DFT results

Calculations on Li substituting for Hg in Cd5HgS3Se3 [P3m1] (1 in 4) with HSE06 yield a calculated widest gap near the Fermi level of 1.372 eV and a calculated gap between filled and empty levels of 0.000 eV. Calculations on a Zr-on-Ca substitution in calcium fluoride [Fm-3m, cubic] (substituted fraction x = 1/8) with r²SCAN+rVV10 yield a calculated widest gap near the Fermi level of 6.799 eV and a calculated gap between filled and empty levels of 0.919 eV. Measurements on undoped CaF2 (Fm-3m) find a band gap of 12.0 eV (approximate value). With DD-r²SCANH, we obtain for Pb substituting for Ti in rhombohedral BaTiO3 [R3m] (1 in 7) a calculated widest gap near the Fermi level of 4.106 eV and a calculated gap between filled and empty levels of 4.106 eV. Measurements on undoped BaTiO3 (perovskite, P4mm) find a band gap of 3.3 eV (approximate). With PBE0, we obtain for 3R-silver gallium oxide a calculated widest gap near the Fermi level of 2.748 eV and a calculated gap between filled and empty levels of 2.748 eV. In the lab, it shows a band gap of 2.38 eV (α, delafossite). With DD-r²SCANH, we obtain for neutral H in an interstitial position in Ba2VPO7 [Cm, monoclinic] (supercell size: 33 atoms) a calculated widest gap near the Fermi level of 5.566 eV, a calculated gap between filled and empty levels of 5.566 eV, a net spin moment of the cell of 1 μB and a largest spin moment on one atom of 0.785 μB. Calculations on a neutral vacancy on the Te sublattice (site 1 of 12) in BiInSb6Te12 [P1, triclinic] (supercell size: 40 atoms) with HSE06+D3(BJ) yield a calculated widest gap near the Fermi level of 0.401 eV and a calculated gap between filled and empty levels of 0.401 eV. Calculations on a N-on-O substitution (site 1 of 2) in Rb4RhO5 [I4, tetragonal] (substituted fraction x = 1/15) with DD-r²SCANH yield a calculated widest gap near the Fermi level of 2.923 eV, a calculated gap between filled and empty levels of 2.923 eV, a net spin moment of the cell of 6 μB and a largest spin moment on one atom of 1.358 μB. Calculations on Hf2ZrTiAsS7 [P1, triclinic] (far configuration) with HSE06+D3(BJ) yield a calculated widest gap near the Fermi level of 0.662 eV and a calculated gap between filled and empty levels of 0.000 eV. With HSE06, we obtain for a K-on-Ca substitution in Ca4Bi6O13 [Pm, monoclinic] (substituted fraction x = 1/8) a calculated widest gap near the Fermi level of 1.737 eV, a calculated gap between filled and empty levels of 1.298 eV, a net spin moment of the cell of 1 μB and a largest spin moment on one atom of 0.256 μB. In the lab, undoped Ca4Bi6O13 (Amm2) shows a band gap of 2.82 eV (powder, diffuse reflectance). Calculations on an Ag-on-Sn substitution in KSn2I5 [Fmmm, orthorhombic] (substituted fraction x = 1/8) with AM05 yield a calculated widest gap near the Fermi level of 1.705 eV and a calculated gap between filled and empty levels of 0.000 eV. With r2SCAN, we obtain for a P-on-Se substitution (site 2 of 3) in barium triselenide [P21212, orthorhombic] (substituted fraction x = 1/24) a calculated widest gap near the Fermi level of 0.643 eV and a calculated gap between filled and empty levels of 0.000 eV. As measured, undoped BaSe3 (P-421m) has a band gap of 1.6 eV (powder, optical absorption edge). Calculations on a Si-on-Bi substitution in LaBiAl2O6 [Imm2, orthorhombic] (substituted fraction x = 1/4) with DD-RSH-CAM (remark: doubtful) yield a calculated widest gap near the Fermi level of 2.893 eV. With r²SCAN+D3(BJ), we obtain for a Ge-on-Bi substitution (site 3 of 4) in Bi4Sb2S2Te7 [P1, triclinic] (substituted fraction x = 1/8) a calculated widest gap near the Fermi level of 0.454 eV and a calculated gap between filled and empty levels of 0.000 eV. Calculations on a sheet of SnAt2 with PBEsol yield a calculated widest gap near the Fermi level of 1.437 eV and a calculated gap between filled and empty levels of 1.437 eV. With vdW-DF2, we obtain for an Al-on-In substitution (4-fold site) in brownmillerite barium indate (substituted fraction x = 1/8) a calculated widest gap near the Fermi level of 1.104 eV and a calculated gap between filled and empty levels of 1.104 eV. As measured, Ba2In2O5 (Ima2) has an optical gap of 2.94 eV (at an unstated temperature, by diffuse reflectance spectroscopy, on a polycrystal). Calculations on a Ca-on-Ba substitution in double perovskite barium indium tantalate (25% Ca doping) with HSE06 yield a calculated widest gap near the Fermi level of 5.821 eV and a calculated gap between filled and empty levels of 5.821 eV. With GW (G0W0 from r²SCAN), we obtain for Ag2ZnCl4 [I-4, tetragonal] a calculated widest gap near the Fermi level of 4.204 eV and a calculated gap between filled and empty levels of 4.204 eV. With r²SCAN+D3(BJ), we obtain for a P-on-S substitution (site 5 of 8) in ordered Mg0.375Zn0.625S [P3m1, trigonal] (substituted fraction x = 1/24) a calculated widest gap near the Fermi level of 2.330 eV and a calculated gap between filled and empty levels of 0.000 eV. Calculations on SnSSe [F-43m] with r2SCAN yield a calculated widest gap near the Fermi level of 0.985 eV and a calculated gap between filled and empty levels of 0.985 eV. Experiment gives SnSSe (alloy, P-3m1) a band gap of 1.59 eV (nanostructure, diffuse reflectance). With PBE0-1/3, we obtain for a Mg-on-vanadium substitution in barium orthovanadate [R-3m, rhombohedral] (substituted fraction x = 1/4) (remark: doubtful) a calculated widest gap near the Fermi level of 3.356 eV. Experimentally, undoped Ba3V2O8 (rhombohedral, R-3m) has an optical gap of 4.0 eV (fundamental absorption boundary, optical absorption). Calculations on a vanadium-on-Sn substitution in Ruddlesden-Popper barium orthostannate [I4/mmm, tetragonal] (substituted fraction x = 1/5) with HSE06 yield a calculated widest gap near the Fermi level of 3.306 eV, a calculated gap between filled and empty levels of 3.306 eV, a net spin moment of the cell of 1 μB and a largest spin moment on one atom of 0.852 μB. With HSE06, we obtain for a Mo-on-Cd substitution in cadmium diarsenide [I4122, tetragonal] (substituted fraction x = 1/16) (remark: doubtful: the run may have ended in a false, metastable or unconverged electronic or spin state) a calculated widest gap near the Fermi level of 0.915 eV, a calculated gap between filled and empty levels of 0.915 eV, a net spin moment of the cell of 2 μB and a largest spin moment on one atom of 1.911 μB. Experiment gives undoped CdAs2 (tetragonal, I4122) a band gap of 1.0 eV. Calculations on a neutral vacancy on the Ba sublattice in Ba2LaFeO6 [Fm-3m, cubic] (supercell size: 30 atoms) with DD-RSH-CAM (remark: not the ground state; doubtful) yield a calculated widest gap near the Fermi level of 1.021 eV. With r²SCAN50, we obtain for 2H β-gallium selenide a calculated widest gap near the Fermi level of 4.020 eV and a calculated gap between filled and empty levels of 4.020 eV. Measurements on it find a band gap of 2.0 eV.